Simulation summary

DFT-r2SCAN gives LaLuY₂O₆ (Pm) (ε_[100] = -1%, uniaxial) a calculated smallest direct gap of 4.510 eV.
PET-MAD-S 1.6 (machine-learned potential) gives RuCu2Al2 (P3m1) a bulk modulus of 127 GPa.
DFT-PBEsol gives YRe2Ga2C (P4/mmm) a lowest optical phonon at the zone centre (negative if imaginary) of 89.33 cm⁻¹.
revTPSS gives Rh₂CuAl (Fm3̄m) a volume of 12.9 Å³/atom.
DFT-PBEsol gives KInO₂ (P6₃/mmc) a bulk modulus of 95 GPa.
SG4 gives CaBi₂ZrO₆ (R3̄) a lowest optical phonon at the zone centre (negative if imaginary) of 86.86 cm⁻¹.
DFT-PBEsol gives Mg₂Cd₂Zn₂Se₅S (C2) an energy of formation of -0.83 eV/atom.
When Ti2N (P42/mnm) is measured, the volume is 12.37 Å³/atom (diffraction). r²SCAN+SOC predicts that ε-Ti₂N (P4₂/mnm) has a volume of 12.3 Å³/atom.
vdW-DF-C09 gives CsScSe₂ (R3̄m) a volume of 28.1 Å³/atom.
DFT-PBEsol gives Fe₂CrCSn (P4/mmm) (ε_[001] = +1.5%, uniaxial) a net moment of 0.55 μB/atom.
DFT-r2SCAN predicts that SrCaSb (I4/mmm) (under 6 GPa) has a change in volume of -12.39 %.
HISS gives CdZn₃STe₃ (Amm2) a volume of 27.5 Å³/atom.
Measurements on unstrained ZnIn2S4 (R3m) find a band gap of 2.86 eV (single crystal, optical absorption at room temperature). r²SCAN+D3(BJ) gives rhombohedral ZnIn₂S₄ (R3m) (ε_biax = +1.5% in the (0001) plane) a calculated band gap of 0.60 eV.
SevenNet-0 (machine-learned potential) predicts that Sc6P3TeSe2 (C2/m) (on the lattice of Sc6As3TeSe2) (remark: without LO-TO splitting) has a top optical phonon of 279 cm-1.
DFT-PBEsol predicts that TiCuIn (P6₃/mmc) has a bulk modulus of 121 GPa.
DFT-HSE06 predicts that InAl₂N₃ (P3̄m1) (+3% strain along the [11̄00] axis, no transverse cell relaxation) has a calculated smallest direct gap of 3.821 eV.
DFT-PBEsol gives H4NF (P63mc) a lowest optical phonon at the zone centre (negative if imaginary) of 58.67 cm⁻¹.
Measurements on CuS (P63/mmc) find a volume of 16.82 Å³/atom (55 K, diffraction). DFT-HSE06 predicts that CuS (Fm3̄m) has a volume of 14.4 Å³/atom.
AM05 gives TiTaZrAl₅ (P4/mmm) a density of states within about 0.2 eV of the Fermi level of 0.391 states/eV per atom.
Experimentally, PdSe2 (orthorhombic puckered pentagonal layered, Pbca) at ambient pressure has a highest zone-centre phonon of 271.5 cm⁻¹ (300 K, Raman). rVV10 gives 1T-PdSe₂ (P3̄m1) (under 2 GPa) (remark: without LO-TO splitting) a top optical phonon of 212 cm-1.
DFT-HSE06 gives Na2Ag2Br3I (C2) a calculated band gap of 3.51 eV.
DFT (LDA) gives ε-TiO a density of states within about 0.2 eV of the Fermi level of 0.152 states/eV per atom.
DFT-PBEsol gives TaW3Ni2 (Fmm2) a bulk modulus of 292 GPa.
DFT-PBEsol predicts that InGaSbAs (P4/nmm) has a highest zone-centre vibration of the computed cell of 166.6 cm⁻¹.
DFT-HSE06 predicts that InSn (P4/mmm) has a density of states within about 0.2 eV of the Fermi level of 0.430 states/eV per atom.
DFT-r2SCAN gives Cd₂PtAg (P4/mmm) (with the lattice vectors of Mg₂PtAg) a density of states within about 0.2 eV of the Fermi level of 0.289 states/eV per atom, a mean Fermi velocity of 10.74 10⁵ m/s, a Drude plasma energy (mean over directions) of 7.777 eV, a Drude plasma energy (in the basal plane) of 8.314 eV, a Drude plasma energy (along c) of 6.571 eV and a resistivity times mean free path, ρλ (mean over directions) of 9.682 10⁻¹⁶ Ω m².
In the lab, BaSnO3 (cubic perovskite, Pm-3m) shows an electronic permittivity of 4.3 (single crystal, 300 K, spectroscopic ellipsometry) and a refractive index of 1.92 (single crystal, at 1800 nm). r²SCAN+D3(BJ) predicts that BaSnO3 (C2/m) has a mean electronic relative permittivity of 3.744 and a long-wavelength refractive index (mean over directions) of 1.935.
Experimentally, unstrained MgWO4 (P2/c) has a volume of 11.00 Å³/atom (diffraction). DFT-r2SCAN predicts that monoclinic MgWO₄ (ε_biax = -0.8% in the (001) plane) has a volume of 10.8 Å³/atom.
DFT-PBEsol predicts that Li₂ZrP₂ (P3̄m1) (remark: without LO-TO splitting) has a top optical phonon of 439 cm-1.
DFT-HSE06 gives In₂GaAlN₄ (P3m1) (with the lattice vectors of Sc₂GaAlN₄) a calculated band gap of 1.80 eV.
optB86b-vdW gives Y₂ScInN₄ (P4/mmm) a volume of 13.4 Å³/atom.
PET-OMAD-S (machine-learned potential) predicts that Cu₂CdSiSTe₂Se (Cm) (applied [100]–[010] shear of +2.4%) has a lowest optical phonon at the zone centre (negative if imaginary) of 39.66 cm⁻¹.